First-principles data

Mg2Co6C (magnesium cobalt carbide) (space group Fm-3m) by DFT (r2SCAN) => real relative permittivity (n² − k²) at 633 nm -2.7, imaginary dielectric function ε2(633 nm) 20
Sr2Rh3CuAs4 (space group P-4m2) by DFT (r2SCAN) => Rh 4d orbital occupancy per atom 8.4, Rh 4d-band center vs. EF (occupied states) -2.64 eV, Cu 3d orbital occupancy per atom 9.8, Cu 3d-band center vs. EF (occupied states) -3.10 eV, As 4s orbital occupancy per atom 1.7, As 4s-band center vs. EF (occupied states) -11.62 eV
K4Ni(N3)6·2H2O (space group P-1) by DFT (r2SCAN) => elastic stiffness constant C44 4.1 GPa, elastic stiffness constant C55 6.4 GPa, elastic stiffness constant C66 11.2 GPa, elastic stiffness constant C14 -2.2 GPa, elastic stiffness constant C15 0.6 GPa, elastic stiffness constant C16 0.3 GPa
MgCdS2 (magnesium cadmium sulfide) (space group I-42d) by DFT (r2SCAN) => G-modulus 19.0 GPa, E-modulus 51.6 GPa, negative ratio of transverse to axial strain 0.36, density 3.48 g/cm^3, incompressibility K 60.0 GPa, universal anisotropy index A^U 1.3
CsLiThBr6 (space group P-31c) by r²SCAN+rVV10 => hole effective mass mh* in the (001) plane 9.8 mₑ, mh* along c 21 mₑ
TiRh2Au (space group P4/mmm) by DFT (r2SCAN) => interband part of Im ε(ω) at a photon energy of 0.5 eV 26, interband part of Im ε(ω) at a photon energy of 0.75 eV 29, interband part of Im ε(ω) at a photon energy of 1 eV 26, interband part of Im ε(ω) at a photon energy of 1.25 eV 37, interband part of Im ε(ω) at a photon energy of 1.5 eV 43, interband part of Im ε(ω) at a photon energy of 2 eV 50
SrGe3Se4 (space group Pm) by r²SCAN+rVV10 => K0 38 GPa
V-Cr-Mn compound V4CrMn (space group P4/mmm) by DFT (r2SCAN) => minimum V–Mn interatomic distance 2.49 Å, minimum V–Cr interatomic distance 2.50 Å
CsF4 (cesium fluoride) (space group P21/c) by r²SCAN + spin-orbit coupling => magnitude of the valence-band spin splitting 0.00 meV, coefficient α of the SOC-induced valence-band spin splitting 0.00 eV Å, magnitude of the conduction-band spin splitting 0.00 meV, linear spin-splitting coefficient of the conduction band 0.00 eV Å
plutonium trichloride (space group P63/m) by r²SCAN+U => ⟨q_Bader⟩(Pu) 2.10 e, ⟨q_Bader⟩(Cl) -0.70 e
Pb5(AsO4)3Cl (space group P63/m) by DFT (r2SCAN) => first-order pressure coefficient of the electronic gap -22.4 meV/GPa, computed volume deformation potential of the band gap aV 1.19 eV, computed change in the smallest direct energy gap per unit volumetric strain 0.99 eV, incompressibility K 53.1 GPa
CaLaAgTe3 (calcium lanthanum silver telluride) (space group P21/m) by r²SCAN+rVV10 => elastic stiffness constant C11 54.1 GPa, elastic stiffness constant C12 27.7 GPa, elastic stiffness constant C13 30.0 GPa, elastic stiffness constant C22 90.3 GPa, elastic stiffness constant C23 28.6 GPa, elastic stiffness constant C33 69.6 GPa
LiAgPbBr4 (lithium silver lead bromide) (space group Imma) by r²SCAN+rVV10 => hole effective mass along the b axis 1.9 mₑ, mh* along c 2.4 mₑ, hole effective mass along a 5.8 mₑ
SRO (space group C2221) by DFT (r2SCAN) => total magnetic moment per atom 0.00 μB/atom [experiment: SrRuO3 (Pnma): net moment 0.324 μB/atom (roughly, extrapolated to 0 K, by SQUID magnetometry, on a single crystal)]
Sc2TeS2 (space group Immm) by GW (G0W0 from r²SCAN) => computed VBM–CBM gap 1.99 eV
Sc-Ti-Zn compound ScTi3Zn4 (space group P4/mmm) by DFT (r2SCAN) => average QTAIM atomic volume of Sc 11.4 Å³, average QTAIM atomic volume of Ti 12.8 Å³, average QTAIM atomic volume of Zn 19.9 Å³
V-Pt-Zn compound VPt14Zn (space group P4/mmm) by DFT (r2SCAN) => E_f -0.24 eV atom⁻¹
Fe2Mo2O7(SeO3)2·H2O (space group C2/c) by r²SCAN+U shifted to the HSE06 gap => long-wavelength refractive index 2.08, electronic part of the relative permittivity (εel) 4.32, n at 589 nm 2.16, long-wavelength refractive-index anisotropy 0.159, optical anisotropy Δn (589 nm) 0.172, Abbe number 18
NaHg6In (space group Cmmm) by DFT (r2SCAN) => Hg 5d orbital occupancy per atom 10, Hg 5d-band center vs. EF (occupied states) -7.25 eV, In 5s orbital occupancy per atom 1.9, In 5s-band center vs. EF (occupied states) -4.70 eV, In 5p orbital occupancy per atom 2.4, In 5p-band center vs. EF (occupied states) -3.35 eV
Mn-Pt-Zn compound MnPt5Zn6 (space group Cmmm) by DFT (r2SCAN) => ⟨q_Bader⟩(Mn) 0.79 e, ⟨q_Bader⟩(Pt) -0.81 e, ⟨q_Bader⟩(Zn) 0.54 e
RhPtGe2 (rhodium platinum germanide) (space group P21/m) by DFT (r2SCAN) => E_f -0.57 eV atom⁻¹
MgP4O6Cl10 (space group P-1) by r²SCAN+rVV10 => E_f -1.65 eV atom⁻¹
V2O4F (space group Cc) by r²SCAN+U => ⟨q_Bader⟩(V) 2.28 e, ⟨q_Bader⟩(O) -0.97 e, ⟨q_Bader⟩(F) -0.68 e
inverse Heusler Fe2CuAl by DFT (r2SCAN) => interband part of Im ε(ω) at a photon energy of 3 eV 11, interband part of Im ε(ω) at a photon energy of 5 eV 6.6